Relaxed structures from a DFT study of Co on C's site in Si2CN4 (Aea2)

They can include metastable forms and reference structures, such as a clean host or a free molecule. Learned potentials proposed many of the starting structures, and made any amorphous part.

A periodic cell (C11CoN48Si24, atomic moments summing to 4.1 μB), relaxed in r2SCAN with forces of up to 0.37 eV/Å left:
84
Lattice="10.9346 0 0 5.4673 -6.963 -7.2743 5.4673 6.963 -7.2743" pbc="T T T"
C 16.365 0.027 -14.319
Co 10.539 -0.23 -13.339
N 19.806 -1.013 -12.2
C 19.225 0.06 -11.99
C 13.66 0.023 -11.861
N 13.815 -1.175 -11.846
N 18.747 1.138 -11.796
N 13.492 1.217 -11.808
Si 13.153 -4.159 -9.702
Si 7.68 -4.112 -9.714
Si 15.884 -2.866 -9.687
Si 10.421 -2.823 -9.715
Si 16.923 2.774 -9.736
Si 11.426 2.852 -9.728
Si 14.182 4.123 -9.705
Si 8.692 4.151 -9.716
N 10.777 -1.181 -9.508
C 16.474 -0.065 -9.507
C 10.907 0.019 -9.523
N 16.632 1.127 -9.528
N 11.025 1.219 -9.502
N 16.34 -1.261 -9.433
N 11.636 -3.781 -8.955
N 8.902 -3.158 -8.958
N 14.357 -3.179 -8.954
N 7.485 3.175 -8.962
N 12.932 3.189 -8.968
N 15.653 3.623 -8.976
N 10.211 3.81 -8.96
N 17.082 -3.87 -8.941
Si 11.459 -4.129 -7.28
Si 8.733 -2.81 -7.283
Si 14.182 -2.798 -7.286
Si 7.696 2.789 -7.293
Si 13.111 2.814 -7.301
Si 15.922 3.985 -7.317
Si 10.376 4.171 -7.286
Si 5.973 -4.138 -7.223
N 5.621 5.535 -7.186
C 8.283 0.004 -7.077
C 13.548 -0.02 -7.08
N 8.265 1.21 -7.092
N 13.44 1.179 -7.067
N 11.022 -5.737 -7.006
N 8.313 -1.198 -7.006
N 13.635 -1.221 -7.036
N 10.776 5.791 -7.015
N 15.728 -3.01 -6.567
N 14.375 3.722 -6.551
N 5.456 -5.588 -6.546
N 7.529 -3.788 -6.536
N 13.001 -3.841 -6.543
N 10.262 -3.124 -6.538
N 6.153 2.954 -6.533
N 11.61 3.211 -6.543
N 8.859 3.824 -6.531
Si 7.651 -4.122 -4.857
Si 13.085 -4.142 -4.862
Si 4.895 -2.797 -4.864
Si 10.383 -2.754 -4.859
Si 11.493 2.883 -4.861
Si 14.276 4.176 -4.905
Si 6.03 2.748 -4.834
Si 8.727 4.161 -4.849
N 10.726 -1.118 -4.595
C 10.997 0.057 -4.603
N 11.283 1.23 -4.558
N 5.14 -1.178 -4.476
C 5.427 -0.012 -4.483
N 5.706 1.157 -4.408
N 6.14 -3.727 -4.117
N 11.593 -3.74 -4.117
N 3.404 -3.253 -4.107
N 8.867 -3.135 -4.122
N 7.53 3.174 -4.103
N 12.971 3.393 -4.09
N 4.813 3.756 -4.119
N 10.239 3.781 -4.101
N 2.664 1.224 -2.351
C 2.735 0.019 -2.309
N 2.829 -1.182 -2.242
C 8.253 -0.011 -2.161
N 8.085 1.184 -2.159
N 8.422 -1.204 -2.097

A periodic cell (C11CoN48Si24, charge +2, atomic moments summing to 1 μB), relaxed in r2SCAN with forces of up to 0.17 eV/Å left:
84
Lattice="10.9346 0 0 5.4673 -6.963 -7.2743 5.4673 6.963 -7.2743" pbc="T T T"
C 16.346 0.036 -14.283
Co 10.428 -0.171 -13.447
N 19.895 -0.939 -12.342
C 19.261 0.111 -12.045
N 13.785 -1.198 -11.83
C 13.656 0.001 -11.843
N 13.506 1.198 -11.794
N 18.761 1.159 -11.81
Si 13.135 -4.172 -9.684
Si 7.696 -4.099 -9.732
Si 15.871 -2.856 -9.692
Si 10.417 -2.805 -9.688
Si 11.414 2.839 -9.7
Si 16.945 2.763 -9.741
Si 14.175 4.139 -9.696
Si 8.691 4.176 -9.699
N 10.766 -1.174 -9.461
C 16.463 -0.066 -9.482
C 10.894 0.025 -9.464
N 16.643 1.123 -9.534
N 16.307 -1.258 -9.376
N 11.003 1.225 -9.424
N 7.494 3.174 -8.954
N 12.935 3.192 -8.962
N 15.674 3.628 -8.974
N 10.215 3.841 -8.955
N 17.09 -3.864 -8.943
N 11.623 -3.779 -8.94
N 8.893 -3.153 -8.94
N 14.355 -3.197 -8.944
Si 6.015 -4.097 -7.256
Si 11.435 -4.131 -7.266
Si 8.731 -2.811 -7.266
Si 14.173 -2.82 -7.286
Si 7.716 2.777 -7.293
Si 13.062 2.794 -7.303
Si 15.858 3.852 -7.32
Si 10.37 4.191 -7.276
C 13.62 -0.019 -7.053
N 8.169 1.178 -7.06
N 13.432 1.17 -7.068
N 11.012 -5.729 -6.968
N 8.235 -1.23 -6.954
N 13.792 -1.21 -6.984
C 8.2 -0.027 -7.035
N 5.444 5.487 -6.985
N 10.752 5.802 -6.973
N 5.342 -5.595 -6.587
N 7.53 -3.831 -6.525
N 12.98 -3.814 -6.529
N 10.254 -3.11 -6.523
N 15.709 -3.133 -6.532
N 6.167 3.017 -6.511
N 11.593 3.213 -6.532
N 14.36 3.671 -6.535
N 8.858 3.805 -6.524
Si 14.288 4.178 -4.9
Si 7.659 -4.151 -4.828
Si 13.068 -4.083 -4.849
Si 4.91 -2.824 -4.827
Si 10.363 -2.727 -4.846
Si 6.022 2.761 -4.797
Si 11.49 2.89 -4.849
Si 8.719 4.148 -4.84
N 5.236 -1.206 -4.556
N 10.705 -1.097 -4.58
C 5.433 -0.02 -4.551
C 11.006 0.073 -4.587
N 5.619 1.167 -4.482
N 11.324 1.238 -4.538
N 6.13 -3.787 -4.104
N 11.582 -3.719 -4.108
N 3.402 -3.227 -4.094
N 8.848 -3.127 -4.105
N 7.53 3.147 -4.088
N 12.972 3.448 -4.092
N 4.811 3.789 -4.102
N 10.231 3.781 -4.094
N 2.683 1.242 -2.392
C 2.741 0.038 -2.322
N 2.8 -1.165 -2.219
C 8.25 -0.015 -2.114
N 8.029 1.168 -2.117
N 8.488 -1.197 -2.027

A periodic cell (C11CoN48Si24, charge -5, atomic moments summing to 1.9 μB), relaxed in r2SCAN with forces of up to 0.29 eV/Å left:
84
Lattice="10.9346 0 0 5.4673 -6.963 -7.2743 5.4673 6.963 -7.2743" pbc="T T T"
C 16.396 0.027 -14.409
Co 11.304 -0.054 -12.532
C 13.158 0.081 -12.028
N 13.885 -1.013 -11.92
C 18.961 -0.044 -11.772
N 13.666 1.283 -11.821
N 19.031 -1.246 -11.724
N 18.776 1.155 -11.733
C 11.006 -0.03 -10.467
Si 7.726 -4.082 -9.76
Si 10.462 -2.748 -9.8
N 10.836 -1.153 -9.773
N 11.011 1.124 -9.796
Si 11.445 2.701 -9.832
Si 13.169 -4.096 -9.73
Si 15.94 -2.806 -9.67
Si 16.902 2.906 -9.657
Si 8.764 4.136 -9.735
Si 14.167 4.151 -9.661
N 16.273 -1.142 -9.352
C 16.381 0.061 -9.416
N 16.496 1.268 -9.384
N 11.675 -3.73 -8.95
N 14.408 -3.198 -8.953
N 8.956 -3.145 -8.97
N 12.958 3.11 -8.992
N 7.514 3.229 -8.962
N 10.256 3.732 -8.986
N 17.141 -3.811 -8.947
N 15.728 3.935 -8.901
Si 11.483 -4.111 -7.295
Si 14.239 -2.898 -7.271
Si 8.784 -2.777 -7.311
Si 13.028 2.682 -7.328
Si 7.719 2.873 -7.286
Si 10.404 4.148 -7.328
Si 6.048 -4.324 -7.205
N 13.065 0.992 -7.157
N 10.845 5.79 -7.184
N 11.028 -5.734 -7.069
C 13.407 -0.156 -7.117
C 8.378 0.078 -7.116
N 8.257 1.277 -7.113
Si 15.798 4.135 -7.128
N 13.712 -1.316 -7.002
N 8.502 -1.116 -7.046
N 5.721 -5.829 -6.685
N 15.765 -3.118 -6.569
N 6.193 3.087 -6.565
N 14.331 3.39 -6.559
N 13.014 -3.888 -6.518
N 7.568 -3.661 -6.537
N 10.305 -3.12 -6.519
N 11.582 3.202 -6.535
N 8.893 3.892 -6.544
N 4.736 5.38 -6.019
Si 14.475 4.343 -5.073
Si 7.699 -4.129 -4.877
Si 4.934 -2.786 -4.904
Si 6.091 2.788 -4.863
Si 8.736 4.367 -4.85
Si 13.114 -4.187 -4.823
Si 10.405 -2.748 -4.837
Si 11.515 2.94 -4.828
C 5.526 -0.005 -4.657
N 5.009 -1.096 -4.625
N 10.822 -1.112 -4.611
C 10.93 0.095 -4.62
N 6.047 1.083 -4.643
N 11.032 1.294 -4.572
N 11.617 -3.711 -4.07
N 6.222 -3.559 -4.126
N 3.433 -3.232 -4.129
N 8.906 -3.076 -4.079
N 7.587 3.244 -4.119
N 13.032 3.229 -4.139
N 4.758 3.49 -4.073
N 10.276 3.904 -4.094
C 2.799 0.02 -2.256
N 2.674 1.215 -2.26
N 2.94 -1.186 -2.216
C 8.154 0.013 -2.173
N 8.047 1.214 -2.198
N 8.224 -1.192 -2.108

A periodic cell (C11CoN48Si24, charge -4, atomic moments summing to 2.7 μB), relaxed in r2SCAN with forces of up to 0.25 eV/Å left:
84
Lattice="10.9346 0 0 5.4673 -6.963 -7.2743 5.4673 6.963 -7.2743" pbc="T T T"
C 16.385 0.038 -14.409
Co 11.248 -0.097 -12.629
C 13.157 0.095 -12.01
N 13.764 -1.048 -11.945
N 19.043 -1.249 -11.755
C 18.956 -0.049 -11.797
N 18.779 1.151 -11.753
N 13.662 1.279 -11.811
N 15.742 -3.038 -11.373
C 11.051 -0.002 -10.429
N 10.838 -1.156 -9.851
Si 7.73 -4.083 -9.756
Si 10.463 -2.759 -9.81
N 11.042 1.137 -9.781
Si 11.456 2.731 -9.822
Si 13.171 -4.099 -9.726
Si 15.937 -2.796 -9.671
Si 16.907 2.905 -9.663
Si 8.759 4.137 -9.736
Si 14.176 4.158 -9.655
C 16.387 0.061 -9.414
N 16.498 1.269 -9.393
N 16.281 -1.142 -9.348
N 11.678 -3.71 -8.951
N 14.407 -3.19 -8.953
N 8.956 -3.128 -8.975
N 12.962 3.118 -8.99
N 7.514 3.226 -8.96
N 10.255 3.739 -8.986
N 17.138 -3.813 -8.943
N 15.734 3.927 -8.898
Si 11.478 -4.103 -7.296
Si 14.236 -2.892 -7.272
Si 8.787 -2.771 -7.312
Si 13.022 2.68 -7.326
Si 7.724 2.865 -7.287
Si 10.402 4.158 -7.325
Si 6.064 -4.288 -7.208
N 13.054 0.99 -7.167
N 10.831 5.8 -7.168
N 11.014 -5.723 -7.079
C 13.415 -0.152 -7.112
C 8.376 0.076 -7.11
N 8.279 1.276 -7.114
Si 15.802 4.106 -7.132
N 13.739 -1.306 -6.988
N 8.478 -1.121 -7.036
N 5.769 -5.803 -6.625
N 15.763 -3.149 -6.569
N 6.194 3.07 -6.563
N 14.328 3.385 -6.557
N 13.012 -3.882 -6.524
N 7.581 -3.683 -6.536
N 10.304 -3.105 -6.52
N 11.58 3.209 -6.534
N 8.889 3.896 -6.542
N 4.756 5.365 -6.033
Si 14.452 4.307 -5.063
Si 7.711 -4.119 -4.866
Si 4.928 -2.796 -4.902
Si 6.092 2.765 -4.861
Si 8.724 4.347 -4.852
Si 13.111 -4.186 -4.828
Si 10.411 -2.735 -4.836
Si 11.511 2.947 -4.829
N 5.019 -1.113 -4.631
N 10.815 -1.099 -4.601
C 5.531 -0.021 -4.649
C 10.923 0.109 -4.611
N 6.047 1.069 -4.62
N 11.024 1.308 -4.561
N 11.62 -3.705 -4.074
N 6.22 -3.578 -4.133
N 3.435 -3.241 -4.127
N 8.911 -3.076 -4.075
N 7.587 3.228 -4.119
N 13.033 3.237 -4.135
N 4.756 3.479 -4.078
C 2.8 0.022 -2.256
N 2.934 -1.184 -2.229
C 8.158 0.017 -2.16
N 2.679 1.22 -2.241
N 8.045 1.218 -2.169
N 8.242 -1.187 -2.102

A periodic cell (C11CoN48Si24, charge +2, atomic moments summing to 1.1 μB), relaxed in r2SCAN with forces of up to 0.18 eV/Å left:
84
Lattice="10.9346 0 0 5.4673 -6.963 -7.2743 5.4673 6.963 -7.2743" pbc="T T T"
C 16.408 0.022 -14.307
N 13.8 -1.154 -11.863
N 19.345 -1.169 -11.902
C 19.162 0.022 -11.914
N 18.995 1.214 -11.887
C 13.717 0.048 -11.826
N 13.638 1.253 -11.724
Si 7.705 -4.144 -9.705
Si 13.085 -4.101 -9.692
Si 10.393 -2.752 -9.681
Si 15.846 -2.84 -9.701
Si 17.018 2.723 -9.728
Si 11.484 2.863 -9.67
Si 8.728 4.149 -9.675
Si 14.271 4.18 -9.666
N 16.752 1.086 -9.485
N 10.7 -1.118 -9.413
C 16.426 -0.07 -9.436
C 10.973 0.057 -9.402
N 16.102 -1.224 -9.319
N 11.254 1.229 -9.329
N 11.613 -3.718 -8.924
N 17.124 -3.734 -8.94
N 14.376 -3.299 -8.917
N 8.893 -3.174 -8.932
N 7.533 3.155 -8.918
N 12.971 3.374 -8.915
N 15.71 3.555 -8.93
N 10.245 3.801 -8.93
N 16.536 5.454 -7.615
N 16.164 -5.631 -7.459
Si 5.999 -4.07 -7.267
Si 11.452 -4.114 -7.252
Si 8.714 -2.844 -7.252
Si 14.184 -2.81 -7.267
Si 7.741 2.75 -7.253
Si 13.129 2.852 -7.27
Si 15.911 3.846 -7.254
Si 10.404 4.173 -7.256
N 13.839 -1.171 -7.09
C 13.693 0.026 -7.13
N 13.556 1.225 -7.135
N 11.124 -5.75 -7.036
N 8.233 -1.255 -6.955
C 8.232 -0.049 -7.02
N 8.226 1.157 -7.021
N 10.778 5.792 -6.98
N 7.515 -3.866 -6.495
N 12.971 -3.752 -6.511
N 10.226 -3.168 -6.496
N 15.709 -3.158 -6.491
N 6.194 2.985 -6.471
N 11.627 3.196 -6.511
N 8.886 3.801 -6.513
N 14.397 3.758 -6.499
Si 7.688 -4.13 -4.793
Si 13.143 -4.125 -4.847
Si 4.938 -2.812 -4.802
Si 10.422 -2.775 -4.836
Si 6.011 2.782 -4.77
Si 11.475 2.844 -4.836
Si 8.734 4.187 -4.848
Si 14.225 4.163 -4.83
N 5.344 -1.197 -4.556
N 10.871 -1.173 -4.581
C 10.987 0.028 -4.593
C 5.474 -0.001 -4.511
N 11.1 1.227 -4.521
N 5.616 1.191 -4.39
N 6.152 -3.799 -4.081
N 11.618 -3.789 -4.096
N 3.417 -3.161 -4.08
N 8.873 -3.049 -4.076
N 7.533 3.201 -4.079
N 12.996 3.206 -4.095
N 4.808 3.817 -4.087
N 10.25 3.82 -4.099
N 7.824 1.118 -2.281
C 2.72 -0.002 -2.169
C 8.317 0.051 -2.153
N 2.874 -1.195 -2.125
N 2.541 1.191 -2.143
N 8.95 -1.019 -1.9
Co 10.267 -0.153 -0.722

A periodic cell (C11CoN48Si24, charge +2, atomic moments summing to 1.1 μB), relaxed in r2SCAN with forces of up to 0.18 eV/Å left:
84
Lattice="10.9346 0 0 5.4673 -6.963 -7.2743 5.4673 6.963 -7.2743" pbc="T T T"
C 16.326 0.034 -14.343
Co 11.952 -0.377 -13.515
N 13.457 -1.021 -12.307
N 19.405 -1.212 -12.017
C 19.107 -0.043 -11.965
C 13.703 0.165 -11.973
N 18.824 1.127 -11.873
N 13.826 1.328 -11.733
N 15.648 -2.963 -11.404
Si 7.62 -4.176 -9.73
Si 13.141 -4.102 -9.707
Si 10.375 -2.873 -9.735
Si 15.848 -2.755 -9.688
Si 11.46 2.776 -9.701
Si 16.916 2.827 -9.742
Si 8.717 4.103 -9.734
Si 14.174 4.221 -9.655
N 10.705 -1.226 -9.561
C 10.908 -0.039 -9.519
N 16.482 1.224 -9.466
C 16.398 0.024 -9.431
N 11.12 1.147 -9.439
N 16.304 -1.176 -9.331
N 11.616 -3.785 -8.962
N 17.044 -3.806 -8.955
N 8.87 -3.249 -8.967
N 14.331 -3.11 -8.952
N 7.494 3.146 -8.976
N 12.97 3.173 -8.962
N 10.231 3.758 -8.981
N 15.699 3.777 -8.949
Si 6.053 -4.136 -7.283
Si 11.446 -4.131 -7.283
Si 8.763 -2.813 -7.313
Si 14.197 -2.844 -7.261
Si 7.702 2.752 -7.321
Si 13.029 2.751 -7.293
Si 15.811 3.853 -7.269
Si 10.36 4.176 -7.318
N 8.279 -1.224 -7.085
C 8.238 -0.022 -7.094
N 8.208 1.181 -7.05
N 10.684 5.804 -7.054
N 11.004 -5.734 -7.012
C 13.621 -0.056 -6.992
N 13.275 1.099 -7.035
N 13.959 -1.212 -6.889
N 6.177 -5.834 -6.811
N 8.83 3.815 -6.569
N 5.567 5.318 -6.644
N 7.545 -3.753 -6.497
N 12.97 -3.807 -6.543
N 15.699 -3.327 -6.524
N 10.262 -3.112 -6.533
N 6.143 2.947 -6.537
N 11.559 3.221 -6.534
N 14.316 3.605 -6.527
Si 13.093 -4.186 -4.868
Si 4.932 -2.909 -4.855
Si 10.423 -2.69 -4.862
Si 11.367 2.92 -4.851
Si 14.18 4.086 -4.874
Si 8.659 4.223 -4.919
Si 7.739 -4.022 -4.803
Si 6.007 2.712 -4.812
N 5.337 -1.285 -4.662
N 10.849 -1.073 -4.649
C 5.558 -0.104 -4.603
C 10.863 0.134 -4.612
N 5.797 1.077 -4.49
N 10.871 1.34 -4.518
N 6.178 -3.855 -4.111
N 11.601 -3.72 -4.121
N 3.424 -3.272 -4.12
N 8.886 -2.987 -4.085
N 12.903 3.217 -4.108
N 7.486 3.276 -4.106
N 4.738 3.65 -4.118
C 2.677 -0.041 -2.26
N 2.871 -1.23 -2.233
N 2.469 1.147 -2.218
N 8.11 1.244 -2.223
C 8.229 0.05 -2.13
N 8.356 -1.145 -1.972

A periodic cell (C11CoN48Si24, charge +1, atomic moments summing to 1.8 μB), relaxed in r2SCAN with forces of up to 0.16 eV/Å left:
84
Lattice="10.9346 0 0 5.4673 -6.963 -7.2743 5.4673 6.963 -7.2743" pbc="T T T"
C 16.402 -0.004 -14.333
N 19.265 -1.228 -11.979
N 13.814 -1.152 -11.893
C 13.711 0.048 -11.865
C 19.147 -0.029 -11.941
N 19.029 1.17 -11.865
N 13.62 1.253 -11.771
Si 7.688 -4.141 -9.71
Si 13.093 -4.138 -9.727
Si 10.399 -2.782 -9.714
Si 15.84 -2.832 -9.722
Si 16.994 2.723 -9.723
Si 11.472 2.854 -9.707
Si 8.722 4.148 -9.697
Si 14.277 4.153 -9.665
N 10.72 -1.147 -9.459
C 16.393 -0.058 -9.453
C 10.952 0.037 -9.465
N 16.779 1.08 -9.451
N 15.999 -1.195 -9.39
N 11.187 1.219 -9.409
N 11.619 -3.748 -8.953
N 17.134 -3.68 -8.959
N 8.906 -3.188 -8.952
N 10.248 3.806 -8.96
N 14.378 -3.339 -8.942
N 7.535 3.153 -8.947
N 12.965 3.314 -8.948
N 15.725 3.59 -8.95
N 16.172 -5.609 -7.429
Si 6.004 -4.06 -7.3
Si 11.454 -4.145 -7.281
Si 14.175 -2.865 -7.291
Si 8.733 -2.841 -7.274
Si 7.733 2.76 -7.283
Si 13.109 2.787 -7.304
Si 15.9 3.911 -7.277
Si 10.407 4.15 -7.28
C 13.614 -0.051 -7.162
N 13.456 1.143 -7.186
N 11.057 -5.768 -7.072
N 13.762 -1.246 -7.1
N 8.283 -1.241 -6.989
C 8.26 -0.035 -7.047
N 8.236 1.17 -7.038
N 5.363 5.573 -7.024
N 10.827 5.76 -6.996
N 7.518 -3.838 -6.522
N 12.981 -3.836 -6.528
N 10.244 -3.181 -6.514
N 15.706 -3.151 -6.517
N 6.19 2.993 -6.524
N 11.61 3.152 -6.534
N 14.382 3.651 -6.52
N 8.884 3.807 -6.538
Si 11.463 2.814 -4.853
Si 14.209 4.108 -4.87
Si 8.731 4.183 -4.871
Si 13.142 -4.178 -4.85
Si 7.691 -4.116 -4.825
Si 4.923 -2.812 -4.832
Si 10.429 -2.805 -4.843
Si 6.01 2.784 -4.829
N 5.314 -1.198 -4.557
N 10.895 -1.204 -4.585
C 10.976 0 -4.598
C 5.466 -0.004 -4.541
N 11.055 1.202 -4.535
N 5.627 1.188 -4.448
N 6.153 -3.788 -4.115
N 11.612 -3.837 -4.114
N 3.407 -3.179 -4.103
N 8.877 -3.057 -4.087
N 7.523 3.199 -4.11
N 12.99 3.154 -4.112
N 4.799 3.796 -4.118
N 10.247 3.805 -4.123
N 7.83 1.089 -2.328
N 2.857 -1.196 -2.152
C 2.692 -0.002 -2.172
C 8.295 0.009 -2.16
N 2.508 1.19 -2.125
N 8.877 -1.069 -1.867
Co 10.124 -0.141 -0.553

A periodic cell (C11CoN48Si24, charge -1, atomic moments summing to 1.8 μB), relaxed in r2SCAN with forces of up to 0.29 eV/Å left:
84
Lattice="10.9346 0 0 5.4673 -6.963 -7.2743 5.4673 6.963 -7.2743" pbc="T T T"
C 16.364 0.011 -14.339
Co 10.164 -0.038 -13.359
C 19.467 0.138 -12.275
N 19.853 -1.08 -12.155
C 13.674 0.033 -11.866
N 13.889 -1.154 -11.824
N 18.692 1.036 -11.85
N 13.482 1.222 -11.826
Si 7.68 -4.121 -9.717
Si 13.159 -4.144 -9.705
Si 10.421 -2.845 -9.723
Si 15.893 -2.847 -9.691
Si 11.433 2.834 -9.729
Si 16.909 2.794 -9.712
Si 8.69 4.124 -9.73
Si 14.189 4.137 -9.699
C 10.912 -0.002 -9.55
N 10.794 -1.203 -9.517
C 16.435 -0.031 -9.473
N 11.028 1.199 -9.53
N 16.329 -1.233 -9.448
N 16.537 1.168 -9.428
N 11.642 -3.785 -8.951
N 7.489 3.162 -8.957
N 12.947 3.17 -8.97
N 15.686 3.733 -8.96
N 10.211 3.791 -8.961
N 17.096 -3.837 -8.935
N 8.907 -3.175 -8.95
N 14.368 -3.173 -8.95
Si 11.466 -4.146 -7.279
Si 8.746 -2.808 -7.277
Si 14.179 -2.821 -7.272
Si 7.674 2.808 -7.283
Si 13.103 2.792 -7.298
Si 15.884 4.097 -7.271
Si 10.381 4.156 -7.288
Si 5.96 -4.135 -7.225
C 8.276 0.016 -7.062
C 13.532 -0.046 -7.078
N 13.41 1.15 -7.082
N 8.214 1.219 -7.052
N 10.985 -5.75 -7.05
N 8.353 -1.186 -7.011
N 13.624 -1.246 -7.019
N 10.799 5.773 -7.029
N 5.468 5.637 -6.948
N 5.345 -5.563 -6.631
N 15.732 -2.994 -6.55
N 12.998 -3.857 -6.541
N 7.525 -3.766 -6.542
N 10.271 -3.142 -6.531
N 6.14 3.018 -6.546
N 11.596 3.18 -6.538
N 14.351 3.672 -6.54
N 8.862 3.828 -6.534
Si 13.095 -4.255 -4.862
Si 7.649 -4.121 -4.867
Si 6.042 2.754 -4.856
Si 11.49 2.864 -4.85
Si 8.733 4.179 -4.852
Si 14.283 4.165 -4.903
Si 4.881 -2.805 -4.848
Si 10.399 -2.793 -4.846
N 10.747 -1.152 -4.585
C 10.992 0.029 -4.599
N 11.247 1.21 -4.561
C 5.454 -0.031 -4.52
N 5.833 1.111 -4.524
N 5.076 -1.173 -4.443
N 11.601 -3.782 -4.109
N 6.152 -3.711 -4.109
N 3.398 -3.297 -4.11
N 8.873 -3.152 -4.113
N 7.529 3.205 -4.101
N 12.976 3.35 -4.095
N 4.793 3.662 -4.096
N 10.239 3.773 -4.1
N 2.825 -1.203 -2.26
C 2.728 0 -2.303
N 2.65 1.207 -2.323
C 8.211 -0.004 -2.191
N 8.078 1.195 -2.191
N 8.328 -1.203 -2.146

A periodic cell (C11CoN48Si24, charge -2, atomic moments summing to 2.8 μB), relaxed in r2SCAN with forces of up to 0.35 eV/Å left:
84
Lattice="10.9346 0 0 5.4673 -6.963 -7.2743 5.4673 6.963 -7.2743" pbc="T T T"
C 16.395 0.068 -14.334
Co 10.547 -0.192 -13.987
C 13.686 0.101 -11.909
N 13.603 1.302 -11.892
N 13.784 -1.102 -11.844
N 18.861 1.168 -11.769
C 19.099 -0.022 -11.657
N 19.298 -1.195 -11.472
Si 7.741 -3.981 -9.779
Si 11.44 2.84 -9.765
Si 13.196 -4.141 -9.713
Si 10.481 -2.793 -9.747
Si 15.916 -2.73 -9.7
N 10.881 1.243 -9.67
Si 16.957 2.919 -9.687
Si 14.169 4.125 -9.664
Si 8.765 4.256 -9.746
C 10.917 0.035 -9.617
N 10.949 -1.168 -9.515
N 16.091 -1.065 -9.406
C 16.394 0.101 -9.429
N 16.679 1.274 -9.384
N 17.194 -3.605 -8.98
N 14.421 -3.202 -8.957
N 8.98 -3.082 -8.956
N 12.965 3.066 -8.978
N 7.53 3.339 -8.965
N 10.271 3.856 -8.978
N 11.691 -3.755 -8.947
N 15.691 3.801 -8.912
Si 6.103 -4.132 -7.311
Si 11.495 -4.099 -7.271
Si 14.254 -2.889 -7.273
Si 8.823 -2.691 -7.295
N 12.734 0.834 -7.349
Si 13.007 2.523 -7.314
Si 7.717 2.946 -7.303
Si 10.44 4.209 -7.299
C 13.296 -0.222 -7.171
Si 15.65 3.822 -7.171
N 5.898 -5.72 -7.094
N 8.508 -1.045 -7.06
C 8.371 0.151 -7.121
N 8.254 1.35 -7.129
N 10.962 -5.689 -7.019
N 10.881 5.826 -7.043
N 13.818 -1.286 -6.949
N 15.779 -3.137 -6.559
N 13.032 -3.867 -6.521
N 7.592 -3.589 -6.534
N 10.337 -3.052 -6.52
N 14.377 2.912 -6.453
N 6.208 3.157 -6.538
N 11.601 3.202 -6.547
N 8.906 3.94 -6.542
N 15.174 5.21 -6.345
Si 14.366 4.252 -5.069
Si 7.715 -4.039 -4.894
Si 4.953 -2.791 -4.898
Si 6.08 2.823 -4.853
Si 8.765 4.255 -4.852
Si 13.152 -4.178 -4.825
Si 10.438 -2.707 -4.83
Si 11.532 2.949 -4.843
N 5.228 -1.151 -4.606
C 5.544 0.01 -4.629
C 10.956 0.125 -4.566
N 5.877 1.165 -4.587
N 10.804 -1.077 -4.548
N 11.1 1.32 -4.525
N 13.041 3.328 -4.164
N 6.204 -3.689 -4.132
N 11.646 -3.692 -4.09
N 3.452 -3.182 -4.123
N 8.924 -3.096 -4.086
N 7.596 3.221 -4.109
N 4.834 3.711 -4.095
N 10.295 3.932 -4.119
N 2.982 -1.064 -2.269
C 2.816 0.137 -2.297
N 2.673 1.331 -2.292
C 8.144 -0.027 -2.193
N 8.051 1.176 -2.2
N 8.203 -1.233 -2.143

A periodic cell (C11CoN48Si24, charge -3, atomic moments summing to 1.9 μB), relaxed in r2SCAN with forces of up to 0.43 eV/Å left:
84
Lattice="10.9346 0 0 5.4673 -6.963 -7.2743 5.4673 6.963 -7.2743" pbc="T T T"
C 16.38 0.044 -14.271
C 13.635 -0.004 -11.866
N 13.739 -1.208 -11.849
N 13.54 1.197 -11.806
N 18.924 1.221 -11.766
C 19.117 0.023 -11.661
N 19.277 -1.157 -11.478
Si 7.72 -3.996 -9.77
Si 10.462 -2.801 -9.706
Si 15.887 -2.779 -9.677
Si 11.446 2.831 -9.718
Si 16.958 2.882 -9.672
Si 8.758 4.238 -9.703
Si 13.195 -4.29 -9.625
N 10.864 1.24 -9.572
Si 14.165 4.18 -9.627
C 10.883 0.032 -9.521
C 16.415 0.053 -9.46
N 10.889 -1.17 -9.411
N 16.096 -1.107 -9.436
N 16.724 1.22 -9.425
N 17.171 -3.65 -8.963
N 12.971 3.065 -8.953
N 11.663 -3.773 -8.924
N 14.389 -3.204 -8.935
N 8.953 -3.121 -8.93
N 7.539 3.282 -8.938
N 15.697 3.737 -8.903
N 10.269 3.853 -8.945
Co 15.302 6.831 -7.365
N 5.58 -5.87 -7.273
Si 6.009 -4.288 -7.324
Si 11.479 -4.111 -7.254
Si 14.258 -2.888 -7.255
Si 8.734 -2.811 -7.259
N 12.763 0.835 -7.32
Si 13.03 2.533 -7.294
Si 7.695 2.868 -7.273
Si 10.421 4.177 -7.259
Si 15.659 3.838 -7.176
C 13.344 -0.21 -7.144
C 8.239 0.029 -7.072
N 8.145 1.231 -7.108
N 8.333 -1.174 -6.987
N 10.772 5.809 -6.967
N 11.019 -5.719 -6.945
N 13.898 -1.259 -6.924
N 7.543 -3.811 -6.524
N 13 -3.81 -6.496
N 15.775 -3.197 -6.533
N 10.27 -3.112 -6.498
N 6.205 3.173 -6.496
N 11.616 3.201 -6.523
N 8.904 3.824 -6.5
N 14.402 2.92 -6.416
N 15.106 5.246 -6.414
Si 14.363 4.308 -5.067
Si 4.964 -2.819 -4.878
Si 7.692 -4.133 -4.845
Si 13.149 -4.134 -4.812
Si 10.395 -2.747 -4.812
Si 6.052 2.811 -4.809
Si 11.535 2.921 -4.825
Si 8.735 4.138 -4.808
N 5.345 -1.205 -4.569
N 10.748 -1.103 -4.582
C 5.519 -0.012 -4.593
C 10.944 0.091 -4.572
N 5.683 1.177 -4.569
N 11.149 1.278 -4.525
N 6.173 -3.771 -4.107
N 11.638 -3.694 -4.069
N 8.897 -3.161 -4.065
N 3.446 -3.145 -4.095
N 7.584 3.104 -4.052
N 13.032 3.347 -4.148
N 4.838 3.775 -4.081
N 10.277 3.865 -4.093
C 2.782 0.113 -2.264
N 2.645 1.306 -2.298
N 2.941 -1.089 -2.195
N 8.283 -1.205 -2.11
N 8.011 1.103 -1.987
C 8.544 -0.023 -1.627
